Simulation summary

According to DFT-HSE06, Nb3SI7 (C2/m) has a calculated energy gap of 1.50 eV. According to r²SCAN+rVV10, SnGa2S3 (P3m1) has a net spin moment of 0.00 μ_B/atom. According to r²SCAN+U, BeV2O4 (I41/a) has an average volume per atom of 9.1 Å^3/atom. At the r²SCAN+rVV10 level, ZnMgTe2 (P3m1) shows a bulk modulus of 44 GPa. At the DFT-r2SCAN level, Sn3In14Mg3Y4N24 (P3) (remark: without scattering by electrons) shows a Tr(κL)/3 of the isotopically pure material at 300 K (BTE, r2SCAN functional) of 9.22 W m-1 K-1. At the DFT-r2SCAN level, GaTlCs2Te4 (C2) shows an average volume per atom of 44.2 Å^3/atom. At the DFT-r2SCAN level, a (010)-oriented surface of ZnCdP4 (Pc) shows a specific surface energy of 0.83 J m⁻². At the r²SCAN+rVV10 level, Ta4WSb3As (Cm) shows a bulk modulus of 117 GPa. According to r²SCAN+U, VCdO3 (Pnma) has a modulus of rigidity of 34 GPa and a tensile modulus of 92 GPa. According to DFT-PBEsol, ReTaTi2 (Fm-3m) has a ΔHf of -0.10 eV atom⁻¹. According to DFT-HSE06, byströmite (MgSb2O6) has a ΔHf of -1.78 eV atom⁻¹. Measurements on it find a formation enthalpy of -1743 kJ/mol, or -2.007 eV/atom (bystromite (tetragonal), powder, 298.15 K, high-temperature oxide melt solution calorimetry). According to DFT-r2SCAN, Y4Rh3 (R-3m) has an average volume per atom of 22.5 Å^3/atom.